DFT results

At the SevenNet-0 (machine-learned potential) level, LaRhSi3 (I4mm, #107) shows a cell volume per atom of 18.2 Å3/atom. According to PBE, ZrVC2 (R-3m, #166) (uniaxial strain ∥ [11-20]: -2.4%) has a c of 15.43 Å, a mass density of 6.391 g/cc, a mean nearest-neighbour distance of 2.163 Å, a minimum distance from C to its nearest neighbors of 2.121 Å, a longest C–neighbour distance in the first coordination sphere of 2.305 Å and an average lateral strain of 0.547 %. At the SevenNet-0 (machine-learned potential) level, Zr3GeO8 (R-3m, #166) (remark: without LO-TO splitting) shows an ω_max(Γ) of 577 cm⁻¹. According to LDA, TiWO5 (Cc) (+2.4% biaxial strain in the (100) plane) has a computed VBM–CBM gap of 2.27 eV. According to PBEsol, AlBN2 (P-4m2, #115) (ε_biax = -1% in the (110) plane) has a total (electronic + ionic) dielectric constant of 10.1. According to HSEsol, Li8HfO6 (R-3, #148) (ε_biax = -1.5% in the (0001) plane) has a computed lowest direct bandgap of 7.416 eV. At the PBEsol level, Li2TaVO6 (R-3) shows a cell volume per atom of 9.8 Å3/atom. At the LDA level, Bi2InN3 (P-3m1) shows a mass density of 10.69 g/cc, a mean nearest-neighbour distance of 2.441 Å, a length of lattice vector a of 3.470 Å, a c of 17.12 Å and an average distance from the Bi site to its 6 nearest neighbors of 2.509 Å. At the PBE level, ordered Mg0.25Zn0.75O (Amm2, #38) (uniaxially strained by +2% along [100], zero transverse strain) shows an effective mass of electrons of 0.21 m₀. At the PBE level, PbAs2S4 (Pnma, #62) (uniaxial strain ∥ [001]: -1.5%) shows a length of lattice vector a of 9.554 Å, a b-axis length of 3.762 Å, a c of 18.30 Å, a mass density of 4.902 g/cc, a mean nearest-neighbour distance of 2.424 Å and a minimum distance from As to its nearest neighbors of 2.277 Å. Experimentally, PbAs2S4 (Pnma) has a = 7.89, b = 4.19, c = 19.62 Å (diffraction, on the paper's own axes). Experimentally, unstrained PbAs2S4 (sartorite, P21/c) has a density of 5.1 g/cm³ (single crystal). According to LDA, CoPdSi2 (Pmc21) has an enthalpy of formation of -0.67 eV atom⁻¹. According to MACE-MPA-0 (machine-learned potential), CoPtNi (Imm2, #44) (ε_biax = +2% in the (001) plane) has a total energy per atom referenced to zero strain of 11.93 meV/atom and a half-trace of the in-plane stress tensor (compression negative) of 7.303 GPa. According to WC, BaAlBO3F2 (P-62c, #190) (uniaxial strain ∥ [0001]: +0.75%) has a computed lowest direct bandgap of 6.409 eV. In the lab, unstrained BaAlBO3F2 (P-62c) shows an optical gap of 7.52 eV (UV absorption edge). According to PBE, wurtzite aluminum phosphide (P6_3mc, #186) (remark: without LO-TO splitting) has an ω_max(Γ) of 425 cm⁻¹. According to PBE, SnSiGe2 (R3m) (+0.8% uniaxial strain along [0001]) has a DOS near EF (about ±0.2 eV) of 0.062 states/eV per atom. At the GFN1-xTB (tight binding) level, NbWMo2S8 (P3m1) (+0.75% biaxial strain in the (0001) plane) shows a cell volume per atom of 17.4 Å3/atom.